DFT results

When monoclinic Na$_{15}$SrIn$_4$O$_9$F$_{11}$ (Pm) is calculated with DFT-r2SCAN, the mean atomic volume is 12.5 Å3/atom.
When tetragonal Fe$_5$B$_2$S (I4/mcm) is calculated with DFT-r2SCAN, the mean atomic volume is 9.9 Å3/atom.
When orthorhombic CaSc$_2$Ni (Pmc2$_1$) is calculated with DFT-r2SCAN, the mean atomic volume is 24.9 Å3/atom.
When orthorhombic Sr$_2$NiGa$_5$Si (Cmcm) is calculated with DFT-r2SCAN, the mean atomic volume is 20.0 Å3/atom.
When orthorhombic Pb$_5$HfO$_8$ (P2$_1$2$_1$2) is calculated with r²SCAN+rVV10, the mean atomic volume is 17.8 Å3/atom.
We ran DFT-r2SCAN on cubic Cd$_3$IrO$_6$ (Ia$\bar{3}$) and found that its mean atomic volume is 13.6 Å3/atom.
We ran DFT-r2SCAN on triclinic Zn$_7$W$_3$O$_{13}$ (P1) (spin-restricted) and found that its mean atomic volume is 12.1 Å3/atom.
We ran r²SCAN+U+rVV10 on monoclinic Ga$_2$CrO$_5$ (C2/m) and found that its mean atomic volume is 10.0 Å3/atom.
We ran DFT-r2SCAN on rhombohedral Zr$_3$Ti$_2$Mn$_3$ (R3m) and found that its mean atomic volume is 18.2 Å3/atom.
We ran DFT-r2SCAN on triclinic Sc$_2$Mn$_5$ (P1) and found that its mean atomic volume is 17.0 Å3/atom.
When TiPt3 (P-3m1) is measured, the volume is 14.61 Å³/atom (diffraction). We ran DFT-r2SCAN on TiPt3 (P63/mmc) and found that its mean atomic volume is 15.1 Å3/atom.
Experiment gives Sb2Te3 (R-3m) a volume of 31.97 Å³/atom (302 K, diffraction). When orthorhombic Sb$_2$Te$_3$ (Pnma) is calculated with r²SCAN+rVV10, the mean atomic volume is 33.7 Å3/atom.